Computed values

- orthorhombic neodymium iridate (Nd2Ir2O7) in Cmc21, (010) surface: r2SCAN E_surf 0.74 J m-2
- Cs3BiO in Cm: r²SCAN+rVV10 mean atomic volume 39.8 Å³/atom
- rhombohedral AuTaN2 in R-3m: r2SCAN mean atomic volume 13.4 Å³/atom
- Ba12MoSn4P10Cl in P1: r²SCAN+rVV10 mean atomic volume 32.1 Å³/atom
- trigonal Pt2B(01-11) in P-3m1: r²SCAN+rVV10 work function Φ 5.45 eV
- AlN in P4/nmm: HSE06 calculated minimum direct band gap 5.22 eV [lab value: AlN (F-43m): smallest direct gap 5.93 eV (film, spectroscopic ellipsometry)]
- rhombohedral Sc2VRe3 in R-3m, spin-unpolarized: r2SCAN ρ 11.46 g/cm3, cohesion energy 6.24 eV atom⁻¹, electronic density of states at the Fermi level N(EF) 0.635 per eV per atom
- orthorhombic La15RuO16Se4S8(101) in Pmm2: r2SCAN E_surf 0.77 J m-2
- Mo4PdAu in P2/m: r2SCAN ρ 12.05 g/cm3, E_compound − E_competing phases 64 meV atom⁻¹, cohesion energy 4.98 eV atom⁻¹, electronic density of states at the Fermi level N(EF) 0.60 per eV per atom
- hexagonal Nb3W2Si3C(10-11) in P63/mcm: r2SCAN E_surf 2.45 J m-2
- monoclinic KSbO2 in C2/c: HSE06 calculated Eg 2.91 eV
- monoclinic Cs6Tl2YTe4F23 in C2/m: r²SCAN+rVV10 mean atomic volume 20.8 Å³/atom
- orthorhombic CaTe2 in Pnnm: r²SCAN+rVV10 ρ 4.49 g/cm3, E_compound − E_competing phases 129 meV atom⁻¹, cohesion energy 3.56 eV atom⁻¹
- rhombohedral Ni5Ir2Al5GeSi2 in R3m: r2SCAN mean atomic volume 12.7 Å³/atom
- orthorhombic CrMn5N2 in Cmmm: r2SCAN mean atomic volume 11.9 Å³/atom
- triclinic NiAl6TiO12(111) in P-1: r2SCAN E_surf 1.71 J m-2
- trigonal RbZr2S3(0001) in P-3m1: r2SCAN work function Φ 2.03 eV
- FeAu in P4/nmm: r2SCAN calculated Eg 0.00 eV
- K2Cu2HfTe4 in P42/mcm: DD-r²SCANH with spin-orbit coupling calculated Eg 2.37 eV
- orthorhombic V2MoO8 in Cmm2, neutral missing Mo atom, under molybdenum-rich conditions: r²SCAN+rVV10 energy of formation 11.38 eV
- Fe5Co2Pd5 in P4/mmm: r2SCAN elastic shear modulus 72 GPa, Young modulus 191 GPa
- triclinic Co16Si15As in P1: r2SCAN magnetic moment 0.00 μB/atom
- rhombohedral Pb21CoV7O32(PO4)6 in R3: r²SCAN+rVV10 ρ 7.52 g/cm3, E_compound − E_competing phases 29 meV atom⁻¹, cohesion energy 5.13 eV atom⁻¹
- tetragonal AgHg2InTe4 in I-42m: HSE06+D3 mean atomic volume 32.9 Å³/atom
- Ca3Gd9Al13Si7O44N4 in C2: r2SCAN incompressibility 182 GPa
- cubic NdNi4In in F-43m: r2SCAN (remark: 4f moments left out) magnetic moment 0.00 μB/atom
- orthorhombic yttrium scandate (YScO3) in Pnma: DD-RSH-CAM with spin-orbit coupling calculated energy by which the lowest direct gap exceeds the band gap with the DD-RSH-CAM functional 0.07 eV
- triclinic ZnGa3ON3 in P1: r²SCAN+rVV10 formation enthalpy -0.92 eV atom⁻¹
- monoclinic ordered BeGeAs0.5P1.5(010) in Pc, slab: large: the study of adsorption in HSE06 (starting from r²SCAN's structures) HSE06 adsorption energy of CO -0.65 eV
- Bi2SeS2 in Pnma: r²SCAN+rVV10 elastic shear modulus 17 GPa, Young modulus 43 GPa
- tetragonal ordered Ga0.5Al0.5Sb in I-42d: r2SCAN ρ 4.85 g/cm3, E_compound − E_competing phases 3 meV atom⁻¹, cohesion energy 3.12 eV atom⁻¹
- ThU3C4 in Cmmm, (010) surface: r2SCAN E_surf 1.17 J m-2